Simulation summary

r2SCAN+rVV10 gives the calcium zinc uranium oxide CaZnUO₅ (No. 2) a density of 6.23 g/cc, a decomposition energy (negative if stable) of 101 meV atom⁻¹ and a cohesive energy of 5.98 eV per atom.
r2SCAN+rVV10 predicts that the rubidium samarium antimonide Rb₃SmSb₂ (No. 64) (remark: 4f moments left out) has a magnetization M of 0.00 μB/atom.
r²SCAN gives the tantalum gallium phosphide Ta₅Ga₂P (No. 140) a magnetization M of 0.00 μB/atom.
r2SCAN+rVV10 predicts that V₂SiSe₅ (No. 8) has a mean atomic volume of 21.9 A^3/atom.
r²SCAN gives the barium silicide Ba₆Si (No. 63) (remark: the magnetic order is undecided) a maximum local magnetic moment of 0.05 Bohr magnetons, a saturation magnetization of 0.01 T and an abs((N_↑ − N_↓)/(N_↑ + N_↓)) at EF of 37 %.
r2SCAN+rVV10 gives the titanium manganese nickel silicide Ti₂MnNiSi₂ (No. 31) a heat of formation of -0.76 eV per atom.
r²SCAN gives the cobalt palladium antimonide Co₂PdSb₂ (No. 71) a shear modulus of elasticity of 26 GPa and a Young's modulus of elasticity of 70 GPa.
r²SCAN gives the Nb-Ru-In-Sn compound NbRuIn₂Sn₃ (No. 113) (non-spin-polarized) a density of 8.26 g/cc, a cohesive energy of 3.91 eV per atom and a DOS(EF) of 0.597 per eV per atom.
r2SCAN+rVV10 gives Bi₂CrSbS₆ (No. 14) a density of 5.68 g/cc, a decomposition energy (negative if stable) of 48 meV atom⁻¹ and a cohesive energy of 3.54 eV per atom.
r²SCAN predicts that Ta4Zn3 (Pnma) (no spin) has a heat of formation of -0.09 eV per atom.
r2SCAN+rVV10 predicts that the K-Ca-Bi compound KCaBi (No. 129) has a density of 3.99 g/cc, a decomposition energy (negative if stable) of 9 meV atom⁻¹ and a cohesive energy of 2.76 eV per atom.
r²SCAN gives ZnGa₂SiO₆ (No. 14) a heat of formation of -2.23 eV per atom.
r2SCAN+rVV10 gives the copper ruthenium oxide CuRuO₄ (No. 63) a calculated band gap of 0.00 eV.
r²SCAN predicts that the nickel iron oxide Ni₃Fe₃O₈ (No. 166) has a maximum local magnetic moment of 3.75 Bohr magnetons, a saturation magnetization of 0.00 T, an abs((N_↑ − N_↓)/(N_↑ + N_↓)) at EF of 100 % and an E(lowest non-FM order) − E(FM) of -248 meV per magnetic atom.
r2SCAN+rVV10 predicts that the (110) surface of In2Se2S (Cc) (remark: may be polar) has a surface energy σ of 0.64 J/m².
In the lab, Na3NiF6 (P21/c) shows a volume of 12.11 Å³/atom (diffraction). r²SCAN gives the sodium nickel fluoride Na₃NiF₆ (No. 14) a mean atomic volume of 11.8 A^3/atom.